DFT results

EAM (force field) gives FeNiTi4 (space group No. 123) an average volume per atom of 15.2 Å3/atom. MACE-MPA-0 (machine-learned potential) predicts that AgSO4 (space group P-1) has an average volume per atom of 15.0 Å3/atom. r2SCAN+SOC gives Pd3W (space group No. 194) an average volume per atom of 14.9 Å3/atom. AM05 predicts that Ti4Zn (space group No. 139) (biaxially strained by +2.4% in the (100) plane) has an average volume per atom of 16.4 Å3/atom. HSE06 gives Ba2CdIn2O6 (space group No. 12) an average volume per atom of 17.8 Å3/atom. GAM predicts that stannite Cu2HgSe4Sn (space group No. 121) has an average volume per atom of 27.4 Å3/atom. When it is measured, the volume is 24.25 Å³/atom (diffraction). MS1 gives NaLi2AsBr6 (space group R-3) an average volume per atom of 27.5 Å3/atom. r2SCAN+D3(BJ) predicts that 2H-tungsten diselenide (uniaxial strain ε = +1.5% along [11-20]) has an average volume per atom of 20.7 Å3/atom. Measurements on unstrained WSe2 (P63/mmc) find a volume of 20.15 Å³/atom (diffraction). OFR2 predicts that ordered InP0.5Sb0.5 (space group No. 8) has an average volume per atom of 29.6 Å3/atom. PET-OMat-S (machine-learned potential) gives Bi2SeTe2 (space group No. 11) an average volume per atom of 34.2 Å3/atom. MACE-MPA-0 (machine-learned potential) predicts that Cd3MgOTe3 (space group No. 6) has an average volume per atom of 29.7 Å3/atom. MACE-MPA-0 (machine-learned potential) gives CsNO3 (cesium nitrate) (space group No. 59) an average volume per atom of 19.9 Å3/atom. As measured, CsNO3 (P31) has a volume of 17.70 Å³/atom (diffraction). SevenNet-l3i5 (machine-learned potential) predicts that CaGe2Mn2 (space group No. 69) has an average volume per atom of 17.6 Å3/atom. When CaGe2Mn2 (I4/mmm) is measured, the volume is 18.92 Å³/atom (diffraction). LAK predicts that Si (space group Ia-3) has an average volume per atom of 18.7 Å3/atom. Experimentally, it has a volume of 18.26 Å³/atom (diffraction). CHGNet 0.3.0 (machine-learned potential) gives Nb3Ta2Ti (space group No. 123) (uniaxial strain ε = +3% along [110]) an average volume per atom of 18.3 Å3/atom. PBEsol predicts that Sr2Ag2PAs (space group P-6m2) (at 2 GPa) has an average volume per atom of 22.5 Å3/atom. r²SCAN gives Cu3Ni (space group No. 139) an average volume per atom of 11.1 Å3/atom. PBEsol predicts that CdSSe5Zn5 (space group No. 6) has an average volume per atom of 22.7 Å3/atom. PBEsol gives Al2Ba2Cu (space group No. 166) an average volume per atom of 31.6 Å3/atom. MACE-MPA-0 (machine-learned potential) gives moganite (silica) (space group No. 15) an average volume per atom of 13.8 Å3/atom. When SiO2 (C2/c) is measured, the volume is 12.67 Å³/atom (298 K, diffraction). vdW-DF3-opt2 gives KLiTe2Zn (space group No. 156) an average volume per atom of 28.8 Å3/atom. r2SCAN+SOC gives Sr5Mg (space group P-6m2) an average volume per atom of 51.6 Å3/atom. LDA predicts that LiPd2Sn (space group No. 225) has an average volume per atom of 14.9 Å3/atom. In the lab, it shows a volume of 15.36 Å³/atom (diffraction). SOGGA gives HfSiTi (space group No. 69) an average volume per atom of 16.6 Å3/atom.